## Ba₂YNbO₆ (No. 225)
HSE06@PBE results
calculated smallest valence-to-conduction band gap at the same k-point: 4.880 eV
expt.: band gap = 3.8 eV (powder, diffuse reflectance)

## Hf₂SiC₃ (No. 8)
PW91 results
remark: doubtful: it includes the strain energy of another functional's geometry
formation energy per atom: 0.27 eV per atom

## BaCaMg₂O₄ (No. 123)
MACE-MPA-0 (machine-learned potential) results
remark: without LO-TO splitting
highest optical phonon frequency at Γ: 523 cm⁻¹

## SnGe5Se2Te4 (Cm), -2% uniaxial strain along [001]
DFT-LDA results
remark: doubtful: the gap is so narrow that the bands may be inverted
harmonic average of the effective mass of holes over crystal directions: 0.059 mₑ

## BaAl2TiO6 (P4/mmm), on the lattice of SrAl2TiO6
DFT (PBEsol) results
calculated smallest valence-to-conduction band gap at the same k-point: 0.988 eV

## PtS2 (P-3m1), +0.8% biaxial strain in the (0001) plane
GFN1-xTB (tight binding) results
softest optical mode frequency at q = 0 (negative if unstable): -216.9 cm⁻¹

## CsScSeTe (No. 69)
DFT (PBE) results
remark: doubtful
harmonic average of the effective mass of holes over crystal directions: 1.817 mₑ

## SrO₂ (No. 139), at the lattice parameters of BaO₂
DFT (PBEsol) results
average nearest-neighbour interatomic distance: 1.874 Å
mean distance between the strontium site and the 10 closest atoms: 2.742 Å